Simulation summary

compound  symmetry  case  functional  remark  result  measured
Ta3W3N4  P4mm  +1% strain applied along the [110] axis  r2SCAN meta-GGA  -  lattice constant a 3.043 Å; lattice constant c 12.69 Å; density 16.26 g/cm³; mean distance to the nearest neighbour 2.183 Å; shortest distance from N to its first shell of neighbours 2.167 Å; longest distance from N to its first shell of neighbours 2.285 Å  -
bismuth-I  -  -  r2SCAN meta-GGA  -  volume 36.7 Å³ per atom  volume = 34.99 Å³/atom (4 K, diffraction)
hexagonal gallium nitride  -  +2.4% strain applied along the [1-100] axis  GFN1-xTB (tight binding)  -  lowest optical phonon at the zone centre (negative if imaginary) 96.27 cm⁻¹  -
B4N3P  Pmm2  -  DFT-LDA  -  volume 10.3 Å³ per atom  -
cubic perovskite CsCaCl3  Pm-3m  -  MACE-MPA-0 (machine-learned potential)  -  longitudinal speed of sound in a polycrystal 3.743 km/s; transverse speed of sound in a polycrystal 2.081 km/s; elastic Debye temperature 215.5 K  -
L12 YPt3  Pm-3m  -  PW91  -  density of states within about 0.2 eV of the Fermi level 0.654 states/eV per atom; mean Fermi velocity 4.195 10⁵ m/s  -
Cd2Mg2S3Te  Pmmm  at 8 GPa  r2SCAN+D4  -  volume 19.3 Å³ per atom  -
TlGaSSe  R3m  -  DFT (PBEsol)  without LO-TO splitting  highest zone-center phonon frequency 248 cm⁻¹  -
ZrTiTa2Ir4Si4  Pm  (001) in-plane biaxial strain of -1%  PET-OMAD-S (machine-learned potential)  -  volume 14.6 Å³ per atom  -
Ba2LaFeO6  Fm-3m  -  PW91+U  -  net magnetic moment 0.30 μB per atom  -
MnP-type palladium monogermanide  Pnma  -  DFT (PBEsol)  -  lattice constant a 5.708 Å; lattice constant b 3.579 Å; lattice constant c 6.199 Å; density 9.389 g/cm³; mean distance to the nearest neighbour 2.484 Å; shortest distance from Pd to its first shell of neighbours 2.484 Å  a = 5.8, b = 3.5 Å (powder, X-ray diffraction, on the paper's own axes)
MgZn5O6  P3m1  +1.5% uniaxial strain along [1-100]  DFT (PBEsol)  -  lattice constant a 3.278 Å; lattice constant c 15.52 Å; density 5.198 g/cm³; mean distance to the nearest neighbour 1.976 Å; shortest distance from Mg to its first shell of neighbours 1.964 Å; longest distance from Mg to its first shell of neighbours 1.986 Å  -